Benchmark for Na10SrSn12 (I-43m)

Volume. In the lab it is 30.69 Å³/atom (293 K, diffraction). Calculations give 30.47 Å³/atom with r2SCAN+rVV10 and 31.04 Å³/atom with r2SCAN.

Lattice constant a. Measurements give 11.218 Å (293 K, diffraction). Calculations give 11.26 Å with r2SCAN.